stibnite (Sb2S3) (Pnma): theory against experiment

Density. Measurements give 4.61 g/cm³ (orthorhombic, single crystal, 293 K), 4.65 g/cm³ (288 K), 4.6 g/cm³ (293 K) and 4.56 g/cm³ (stibnite). Calculations give 4.24 g/cm³ with GGA-PBE, 4.428 g/cm³ with rVV10, 4.34 g/cm³ with r²SCAN and 4.31 g/cm³ with r2SCAN+rVV10.

Band gap. In the lab it is 1.72 eV (stibnite). Calculations give 1.56 eV with r²SCAN, 1.90 eV with HSE, 1.68 eV with HSE06+D3(BJ), 1.80 eV with evGW@r2SCAN, 1.31 eV with r2SCAN+rVV10, 1.30 eV with GGA-PBE, 1.49 eV with r2SCAN+D3(BJ), 1.22 eV with optB88-vdW, 1.39 eV with SCAN+rVV10, 1.19 eV with PBEsol+D3(BJ), 1.83 eV with TASK, 1.83 eV with DSH and 1.71 eV with GW (G0W0 from r2SCAN).

Cohesive energy. In the lab it is 3.12 eV per atom (heats of formation). Calculations give 3.26 eV/atom with r2SCAN+rVV10, 3.18 eV/atom with GGA-PBE and 3.09 eV/atom with r²SCAN.

Volume. Measurements give 24.37 Å³/atom (diffraction), 24.25 Å³/atom (diffraction), 24.38 Å³/atom (293 K, diffraction) and 24.30 Å³/atom (diffraction). Calculations give 22.96 Å³/atom with HSE06+D3(BJ), 25.63 Å³/atom with optB88-vdW, 24.48 Å³/atom with SCAN+rVV10, 26.61 Å³/atom with GGA-PBE, 25.96 Å³/atom with r²SCAN, 23.39 Å³/atom with PET-OMat-S+D3(BJ) (machine-learned potential), 24.61 Å³/atom with r2SCAN+D3(BJ) and 26.15 Å³/atom with r2SCAN+rVV10.

Formation energy. Measurements give -35.7 kcal/mol, or -0.31 eV/atom (formation enthalpy, 291 K) and -36 kcal/mol, or -0.312 eV/atom (formation enthalpy, 298 K). Calculations give -0.403 eV/atom with HSE06+D3(BJ), -0.375 eV/atom with optB88-vdW, -0.291 eV/atom with r2SCAN+rVV10, -0.266 eV/atom with GGA-PBE, -0.304 eV/atom with r²SCAN, -0.328 eV/atom with SCAN+rVV10 and -0.4 eV/atom with rVV10.

Static dielectric constant. Experiment gives 15 (stibnite, in the basal plane, 298 K, at 1 kHz) and 180 (stibnite, along c, 298 K, at 1 kHz). Calculations give 60.1 with r²SCAN.

Direct gap. Experiment gives 1.72 eV (smallest direct gap, single crystal, optical absorption). Calculations give 1.73 eV with GW (G0W0 from r2SCAN), 1.62 eV with r2SCAN+D3(BJ), 1.47 eV with SCAN+rVV10, 1.85 eV with DSH, 1.82 eV with evGW@r2SCAN, 2.04 eV with HSE, 1.36 eV with GGA-PBE, 1.21 eV with PBEsol+D3(BJ), 1.33 eV with r2SCAN+rVV10, 1.25 eV with optB88-vdW and 1.68 eV with HSE06+D3(BJ).

Electronic dielectric constant. Measurements give 9.5 (along c, 320 K, infrared reflectance) and 7.2 (orthorhombic, in the basal plane). Calculations give 9.95 with r²SCAN.

Bulk modulus. In the lab it is 27.2 GPa (300 K, synchrotron powder XRD) and 26.9 GPa. Calculations give 21 GPa with r²SCAN.